compound	symmetry	case	method	atomic volume [Å³/atom]	experiment
alpha-zirconium	P6$_{3}$/mmc, #194	-	r²SCAN	23.5	volume 23.28 Å³/atom (diffraction)
hcp lithium	-	-	SevenNet-0 (machine-learned potential)	20.1	volume 21.34 Å³/atom (78 K, diffraction)
gold(I) bromide	Cmcm, #63	-	PBEsol	21.9	AuBr (I41/amd): volume 27.85 Å³/atom (diffraction)
B2 CuPd	-	uniaxial strain ε = +2% along [110]	PBE	13.8	unstrained CuPd (Pm-3m): volume 13.34 Å³/atom (diffraction)
Zn$_{2}$Li$_{2}$AsP	P$\bar{4}$m2, #115	superlattice with a 1 + 1 repeat	LDA	15.5	-
boron nitride	F$\bar{4}$3m, #216	pressurized to 4 GPa	WC	5.8	BN (F-43m) at ambient pressure: volume 5.91 Å³/atom (diffraction)
dolomite MgCaC$_{2}$O$_{6}$	-	pressurized to 8 GPa	PBE	10.2	MgCaC2O6 (R-3) at ambient pressure: volume 10.69 Å³/atom (diffraction)
rock-salt calcium sulfide	-	uniaxial strain ε = -1.2% along [001]	PET-OMAD-S (machine-learned potential)	22.2	unstrained CaS (Fm-3m): volume 23.03 Å³/atom (diffraction)
Ca$_{2}$PI	R$\bar{3}$m, #166	-	PET-OMAD-S (machine-learned potential)	28.5	volume 29.75 Å³/atom (diffraction)
tellurium trioxide	R$\bar{3}$c, #167	-	r2SCAN+D4	11.3	volume 11.27 Å³/atom (diffraction)
AlAg	I4$_{1}$/amd, #141	-	r²SCAN	16.5	AlAg (R-3m): volume 17.18 Å³/atom (diffraction)
InAlNSb	R3m	-	r²SCAN	21.6	-
zinc-blende aluminum antimonide	-	uniaxial strain ε = +1.5% along [110]	MACE-MPA-0 (machine-learned potential)	30.1	unstrained AlSb (F-43m): volume 28.86 Å³/atom (diffraction)
Cu	Fm-3m	at 4 GPa	r²SCAN	11.2	Cu (Fm-3m) at ambient pressure: volume 11.81 Å³/atom (diffraction)
antifluorite sodium telluride	-	pressurized to 4.5 GPa	PET-OMAD-S (machine-learned potential)	27.0	Na2Te (Fm-3m) at ambient pressure: volume 32.60 Å³/atom (diffraction)
L10 titanium aluminide	-	-	PBEsol	15.8	-
c-boron phosphide	-	uniaxial strain ε = +2.4% along [001]	PBEsol	11.7	unstrained BP (F-43m): volume 11.77 Å³/atom (diffraction)
Na$_{3}$KBr$_{4}$	Pm$\bar{3}$m, #221	-	PET-OMAD-S (machine-learned potential)	28.8	-
rutile ZnF2	P42/mnm	+3% biaxial strain in the (001) plane	PBEsol+D3	11.8	unstrained ZnF2 (P42/mnm): volume 11.56 Å³/atom (diffraction)
wurtzite cadmium sulfide	-	-	PBE+D3(BJ)	25.6	volume 25.12 Å³/atom (diffraction)
TiFe	Pm-3m	-	LDA	12.0	volume 13.18 Å³/atom (diffraction)
rhombohedral barium titanate	-	uniaxial strain ε = +1.5% along [0001]	LDA	12.5	unstrained BaTiO3 (R3m): volume 12.84 Å³/atom (diffraction)
rutile-type silica	-	uniaxial strain ε = +1% along [100]	non-SCC DFTB (tight binding)	7.5	unstrained SiO2 (P42/mnm): volume 7.75 Å³/atom (diffraction)
Hf2VB6	R-3m	-	LDA	9.0	-
B2 TlMg	-	-	LDA	22.8	volume 23.88 Å³/atom (diffraction)
KCs$_{3}$H$_{4}$	Pm$\bar{3}$m, #221	-	LDA	26.8	-
alpha-potassium bifluoride	-	-	revPBE	15.3	volume 13.68 Å³/atom (diffraction)
Al$_{3}$PAs$_{2}$	P3m1, #156	-	PET-OMAD-S (machine-learned potential)	22.0	-
gallium-I	-	uniaxial strain ε = +1% along [100]	PET-OMAD-S (machine-learned potential)	19.1	unstrained Ga (Cmce): volume 19.47 Å³/atom (diffraction)
TaHfC	P3m1, #156	-	PET-MAD-S 1.6 (machine-learned potential)	14.8	-
pyrite iron disulfide	-	-	PBE	13.1	volume 13.24 Å³/atom (diffraction)
TiCl2	Fm-3m	-	LDA	18.3	-